First-principles data

r2SCAN meta-GGA run on MgZn2O3 [Immm, #71] finished: theoretical band-gap energy = 2.41 eV [experiment: MgZn2O3 (alloy, P63mc): band gap = 3.99 eV (film, optical transmission)]
evGW0 run on In2BP3O12 [P63/m, #176] finished: theoretical band-gap energy = 7.85 eV
r2SCAN meta-GGA run on CaPd2Ga2(100) slab [Fddd, #70] finished: E_vac − E_F = 3.70 eV
r2SCAN+rVV10 run on CuGeAsTe [R3m, #160] finished: G-modulus = 21 GPa, modulus of elasticity = 58 GPa
DFT-LDA run on anti-CdI2-type Ti2O finished: formation energy from the elements = -2.09 eV per atom
r2SCAN meta-GGA run on LiSrLa3ZnSb2O12(11-1) slab [Pc, #7] (remark: may be polar) finished: E_surf = 1.37 J/m²
r2SCAN meta-GGA run on LiGdZn14Ge16As24P8 [P1, #1] finished: V/N = 22.1 A^3/atom
r2SCAN+rVV10 run on Li2CaRh2Ga2 [R-3m, #166] finished: G-modulus = 26 GPa, modulus of elasticity = 67 GPa